Computed values

- InGa2P2As [I-4m2, #119]: PBE mh* (harmonic average over directions) 0.102 m0
- 1T-HfSe2 [P-3m1, #164]: HSE06 calculated direct gap Eg,dir 2.219 eV [expt.: smallest direct gap 2.02 eV (1T, reflectivity)]
- CuO [P42/mmc, #131], -1.5% biaxial strain parallel to (001): PET-OMAD-S (machine-learned potential) volume 10.5 Å3/atom [expt.: unstrained CuO (C2/c): volume 9.85 Å³/atom (diffraction)]
- MnFePdNi5 [P4/mmm], -0.8% biaxial strain in the (100) plane: PBEsol volume 11.3 Å3/atom
- ZrTaSi2 [Pmmm, #47]: PET-OMAD-S (machine-learned potential) volume 16.4 Å3/atom
- Nb5Ge3 [I4/mcm], -3% biaxial strain in the (110) plane: CHGNet 0.3.0 (machine-learned potential) E_strain 14.44 meV per atom, average of the two in-plane principal stresses (tension taken as positive) -4.822 GPa
- Mo4SSe5Te2 [Pm, #6], [010] axis strained by -2.25%, remaining dimensions unchanged: PBE+D3(BJ) calculated direct gap Eg,dir 0.931 eV
- ZnSnPAs [Pmm2, #25], ε_[010] = +0.5%, uniaxial: PBE E_strain 0.161 meV per atom, uniaxial stress σ (positive in tension) 0.464 GPa
- Sr2ZrMnO6 [P4/mmm, #123]: SCAN (remark: not the ground state) largest local magnetic moment (spin contribution) 2.706 μ_B
- Cd6Mg2S3Se5 [R3m, #160]: PET-OMAD-S (machine-learned potential) (remark: without LO-TO splitting) highest-frequency Γ mode without LO–TO splitting 291 cm^-1
- AlN [Fm-3m, #225]: WC calculated band-gap energy 4.58 eV [expt.: AlN (2H, P63mc): band gap 6.2 eV (300 K)]
- AlB3N4 [Imm2, #44], external pressure of 6 GPa: r2SCAN+D3(BJ) calculated direct gap Eg,dir 3.593 eV
- ZrTiTa2Si4 [Pmm2, #25], using the ZrTiV2Si4 cell parameters: AM05 DOS near EF (about ±0.2 eV) 0.472 states/eV per atom
- Ti4TaGa4Al [C2/m, #12], ε_[001] = -1%, uniaxial: PBE calculated band-gap energy 0.00 eV
- Sc3AlN4 [Pm, #6]: revPBE calculated direct gap Eg,dir 1.742 eV
- AuAlH4 [Cmmm, #65]: optB88-vdW calculated band-gap energy 0.00 eV